Calculated properties

Within PW91, the (11-20) surface of magnesium zinc sulfide (MgZn₂S₃) [No. 156] (d_slab = 7.7 Å) (remark: doubtful: it includes the strain energy of another functional's geometry) is found to have an E_surf of 0.45 J/m^2.
Within rev-vdW-DF2, the (001) surface of zirconium nitride (Zr₂N) [No. 136] (d_slab = 6.6 Å) is found to have an E_vac − EF of 3.26 eV.
Within HSE06, 3C-carborundum [No. 216] is found to have a calculated maximum gap around the Fermi energy of 2.253 eV and a calculated gap between the highest occupied and lowest unoccupied levels of 2.253 eV. In the lab, SiC (F-43m) shows a band gap of 2.39 eV (3C).
The (010) surface of Pb3HgSeTe3 [Amm2] (12.1 Å film) was studied in PBE, where its calculated minimum vertical band gap equals 1.129 eV.
A sheet of NbSeSBr₂ [No. 12] (2-layer stack) was studied in revPBE, where its E_vac − E_CBM equals 4.22 eV.
Within PBEsol, a neutral S vacancy (next to 3 Cd and 3 Sn) in Cd2SnS3 [P-3m1] (24-atom cell, from the pure elements) is found to have a ΔEf of 2.13 eV.
selenium monosulfide [No. 123] was studied in LDA, where its bulk modulus B equals 93 GPa.
beta-PbO [Pbcm] was studied in MACE-MPA-0+D3(BJ) (machine-learned potential), where its mean atomic volume equals 19.4 Å3/atom. In experiments on PbO (Pbcm), the volume is 19.22 Å³/atom (diffraction).
Within PBEsol, germanium substituting for nitrogen (next to 1 Al) in InAl₂N₂P [No. 156] (on 1 of 8 sublattice sites) is found to have a density of states N(E) averaged over approximately EF ± 0.4 eV of 0.165 states/eV per atom.
The (10-10) surface of LiAg [P63/mmc] (5.1 Å film) was studied in PW91, where its E_surf equals 0.76 J/m^2.
The (001) surface of niobium palladium silicide (NbPdSi) [No. 62] (d_slab = 7.4 Å) was studied in PBEsol, where its density of states N(E) averaged over approximately EF ± 0.2 eV equals 0.819 states/eV per atom.
GeSc₂Se₂S₂ [No. 44] was studied in r2SCAN (remark: doubtful: it includes the strain energy of another functional's geometry), where its GeSc₂Se₄–GeSc₂S₄ mixing energy (I-4m2 endmembers as reference) equals 10.56 meV/atom.
tungsten molybdenum chromium nitride (W₂MoCrN₄) [No. 164] was studied in LAK (remark: doubtful), where its density of states N(E) averaged over approximately EF ± 0.4 eV equals 0.443 states/eV per atom.
NaCl-type scandium monoantimonide (110) (d_slab = 10.2 Å) was studied in PET-OMat-S (machine-learned potential), where its E_surf equals 1.02 J/m^2.
Within PBE, a sheet of germanium(IV) selenide [No. 164] (2-layer stack) is found to have an E_vac − EF of 5.56 eV.
The (010) surface of titanium chromium nitride (Ti₂CrN₃) [No. 71] (d_slab = 6.3 Å) was studied in PBEsol (remark: doubtful: it includes the strain energy of another functional's geometry), where its E_surf equals 1.40 J/m^2.